Simulation summary

* LiPd2Sn intermetallic in #225, Au substituting for Pd (AuPd), 1 out of 16: AM05 (remark: doubtful: it includes the strain energy of another functional's geometry) substitution energy 0.63 eV
* Bi2SeS2 in #6, ultrathin sheet, layer number N = 1: PBE+D3(BJ) mean electron mass 0.14 electron masses
* (10-10) Fe2P-type dinickel phosphide surface, thickness t = 5.0 Å: DFT (r2SCAN) (remark: doubtful: it includes the strain energy of another functional's geometry) surface energy 1.45 J/m²
* Zr2N2O, slab cut parallel to the (001) plane, ~8 Å thick, indexed on the ordered crystal's axes, outermost O replaced by S: DFT (PBEsol) work function 4.71 eV
* RuIr intermetallic in #166, (11-20) surface, thickness t = 6.8 Å: PW91 work function 4.30 eV
* PbSbAsO6 in #149: SevenNet-l3i5 (machine-learned potential) energy of formation -1.34 eV per atom
* wurtzite cadmium sulphide: DFT (PBEsol) lattice constant a 4.118 Å, lattice constant c 6.703 Å [experiment: a = 4.16, c = 6.76 Å (wurtzite, 300 K)]
* PbSb2O6-type CaSb2O6 in P-31m: DFT (PBE) energy of formation -1.85 eV per atom
* germanium diselenide in #164, ultrathin sheet, thickness of 3 layers: PBE+D3(BJ) work function 5.54 eV
* lithium magnesium arsenide LiMgAs in #216, (110) surface, thickness t = 4.4 Å: PET-OMat-S (machine-learned potential) surface energy 0.58 J/m²
* NbW3TeS3Se4, ultrathin sheet: DFT (r2SCAN) mean distance to the nearest neighbour 2.483 Å, height between the outermost atoms 3.620 Å, lattice constant a 6.681 Å, lattice constant b 6.685 Å, mean distance from S to its 3 nearest neighbours 2.420 Å, mean distance from Te to its 3 nearest neighbours 2.741 Å
* potassium hexachloropalladate(IV) in #225: hybrid DFT (HSE06) theoretical widest gap near the Fermi level 3.671 eV, theoretical gap between filled and empty levels 2.280 eV
* NbMo in Cmmm, (010) surface, 18.2 Å film: DFT (PBEsol) density of states within about 0.2 eV of the Fermi level 0.750 states/eV per atom
* Sn3GeO4, ultrathin sheet: DFT (PBEsol) (remark: doubtful) ionization potential 5.40 eV
* FeCoTi2 in Fm-3m: DFT (r2SCAN) (remark: doubtful) Poisson's ratio (Hill average) 0.255, longitudinal speed of sound in a polycrystal 6.379 km/s, transverse speed of sound in a polycrystal 3.660 km/s, elastic Debye temperature 511.6 K
* SnSb2Te4, Ga substituting for Sn (GaSn) in a sheet, 1 out of 4: DFT (LDA) work function 5.08 eV
* NiFe in C2/m, (100) surface, 12.3 Å film: DFT (PBE) surface energy 2.02 J/m²
* dolomite-type BaB2TiO6, neutral vacant O site (VO), 30-atom host supercell: hybrid DFT (HSE06) theoretical widest gap near the Fermi level 2.374 eV, theoretical gap between filled and empty levels 2.374 eV
* scandium aluminum nitride ScAl2N3 in #36: DFT (PBEsol) volume 11.5 Å³ per atom
* tin disulfide, Se substituting for S (SeS) in a sheet, 1 out of 24: PBE+D3(BJ) ionization potential 6.72 eV
* Cu4Zn intermetallic in #87, (110) surface, thickness t = 12.3 Å: DFT (PBEsol) density of states within about 0.2 eV of the Fermi level 0.321 states/eV per atom
* titanium tin sulfide TiSnS4 in #10, ultrathin sheet, thickness of 3 layers: PBE+D3(BJ) mean distance to the nearest neighbour 2.465 Å, height between the outermost atoms 14.21 Å, mean spacing of the layers 5.643 Å
* WC-type niobium nitride: PET-OMAD-S (machine-learned potential) volume 10.7 Å³ per atom [experiment: volume = 10.44 Å³/atom (diffraction)]
* Cd6SSe5 in #156, neutral vacant Cd site (VCd) (site 6 of 6), 36-atom host supercell: DFT (PBE) (remark: doubtful) net spin moment of the cell 0.300 μB, largest spin moment on one atom 0.021 μB